Simulation summary

As measured, CO2 (Pa-3) at ambient pressure has a volume of 14.82 Å³/atom (150 K, diffraction). orthorhombic carbon dioxide in Pnma (at 2 GPa) was studied in MACE-MPA-0+D3(BJ) (machine-learned potential) (remark: doubtful: it relaxed to a cell whose proportions differ from the given one's by over 8%), where its volume equals 14.0 Å³ per atom.
Within PBEsol, Ti3Mo5 in P4/mmm (-1.2% biaxial strain in the (110) plane) is found to have a volume of 15.1 Å³ per atom.
Ge3H12AlN in R3m was studied in r2SCAN+rVV10, where its volume equals 12.1 Å³ per atom.
Within r2SCAN+rVV10, orthorhombic PbSnS₂ in Amm2 (-1% biaxial strain in the (001) plane) is found to have a volume of 24.4 Å³ per atom.
Within PBEsol, Ti6CoPt in I4/mmm (+2% biaxial strain in the (001) plane) is found to have a volume of 15.4 Å³ per atom.
NbCo in Pnma was studied in HSE06, where its volume equals 13.7 Å³ per atom.
orthorhombic MnFe₅GeGa in Amm2 (+1% uniaxial strain along [010]) was studied in PBEsol, where its volume equals 11.5 Å³ per atom.
Within HSE06, La4GeSi3 in Pmm2 (-0.75% biaxial strain in the (001) plane) is found to have a volume of 25.7 Å³ per atom.
monoclinic IrAu₅ in C2/m was studied in PET-OMat-S (machine-learned potential), where its volume equals 17.3 Å³ per atom.
Within PBEsol, trigonal ordered CaI₁.₅Br₀.₅ in P3̄m1 is found to have a volume of 33.6 Å³ per atom.
Within PET-OMat-S (machine-learned potential), monoclinic Sn₂Hg₃Se₂Te₃ in C2/m is found to have a volume of 28.7 Å³ per atom.
Within EAM (force field), hexagonal Cu₂Ag in P6₃/mmc is found to have a volume of 14.1 Å³ per atom.